Calculations on ZrI3 [P-62m] with HSE06 yield a total magnetic moment per atom of 0.00 μ_B/atom. With HSE06, we obtain for WO₃ [P6mm, no. 183] a ΔHf of -2.11 eV atom⁻¹. In experiments on WO3 (P21/c), the formation enthalpy is -842.9 kJ/mol.